Calculated properties

r2SCAN meta-GGA predicts that the (101) surface of Co2ZnAl3 [P4/mmm] (5.5 Å film) has a calculated electronic band gap of 0.00 eV. r2SCAN+SOC predicts that the (0001) surface of YbAl2Ge2 [P-3m1] (20.2 Å film) has a calculated electronic band gap of 0.00 eV. OFR2 predicts that the Ru-Au-Al compound Ru₄AuAl₅ [P4/mmm, No. 123] has a calculated electronic band gap of 0.00 eV. HSE06 hybrid DFT gives W2ReMoSn2 [Cmcm] a calculated electronic band gap of 0.00 eV. HISS predicts that a NaO₂Cl(100) slab [C2/c, No. 15] (thickness t = 11.6 Å) has a calculated electronic band gap of 5.56 eV. HSEsol gives the (100) surface of ScPtCu [I4mm] (8.4 Å film) a calculated electronic band gap of 0.00 eV. HISS+SOC predicts that a ZnCaTeO₅(110) slab [C2/c, No. 15] (thickness t = 10.1 Å) has a calculated electronic band gap of 4.90 eV. TPSSh predicts that brownmillerite Al₂Ca₂O₅ has a calculated electronic band gap of 4.72 eV. rMGGAC predicts that the (101) face of Ru-Al compound RuAl₂ [I4/mmm, No. 139] (thickness t = 14.6 Å) has a calculated electronic band gap of 0.00 eV. Experimentally, bulk RuAl2 (Fddd) has a band gap of 0.3 eV (polycrystal, 95% dense, Arrhenius fit of resistivity above 500 K). r2SCAN meta-GGA gives the (110) surface of Y4AgAl3 [P4/mmm] (7.5 Å film) a calculated electronic band gap of 0.00 eV. DFT (PBEsol) predicts that an ordered FeGa₀.₂Al₀.₈(101) slab [P4/mmm, No. 123] (thickness t = 8.4 Å) has a calculated electronic band gap of 0.00 eV. HSE06 hybrid DFT gives the Pd-Cd-Ga compound Pd₈Cd₃Ga [P1, No. 1] a calculated electronic band gap of 0.00 eV. mBJ predicts that YMoN3 [P21/m] has a calculated electronic band gap of 1.76 eV. SOGGA predicts that a thin (110)-oriented layer of cesium sodium titanium chloride (Cs₂NaTiCl₆) (~11 Å thick, outermost Cl replaced by I) has a calculated electronic band gap of 0.00 eV. DFT (PBEsol) gives titanium platinum oxide (TiPtO₄) [I4₁md, No. 109] a calculated electronic band gap of 0.63 eV. HSEsol gives Y₃AsS₂ [Immm, No. 71] a calculated electronic band gap of 0.00 eV. optB88-vdW predicts that η-Sn₄Au [Ccce, No. 68] has a calculated electronic band gap of 0.00 eV. TASK gives the (010) surface of Mg2Ta2O7 [P-1] (5.1 Å film) a calculated electronic band gap of 5.33 eV. HSE06 hybrid DFT predicts that the (001) face of barium titanium sulfide (BaTiS₄) [C2/c, No. 15] (thickness t = 5.6 Å) has a calculated electronic band gap of 2.60 eV. HISS gives the (110) face of Ca-Zr-Pd compound Ca₃ZrPd₄ [P4/mmm, No. 123] (thickness t = 9.6 Å) a calculated electronic band gap of 0.00 eV. r2SCAN meta-GGA predicts that a Ti₂TaSiC₄(112̄0) slab [P3m1, No. 156] (thickness t = 4.9 Å) has a calculated electronic band gap of 0.00 eV. r2SCAN meta-GGA gives the (110) face of Fe-Pt-Zn compound FePt₄Zn [P4/mmm, No. 123] (thickness t = 3.9 Å) a calculated electronic band gap of 0.00 eV. HSE06 hybrid DFT gives the (010) surface of R-Nb2O5 [C2/m] (5.7 Å film) a calculated electronic band gap of 4.08 eV. Experimentally, bulk Nb2O5 (phase not stated) has a band gap of 3.4 eV (approximate). DD-RSH-CAM predicts that ordered Sn₀.₅Si₀.₅N [Ima2, No. 46] has a calculated electronic band gap of 1.25 eV.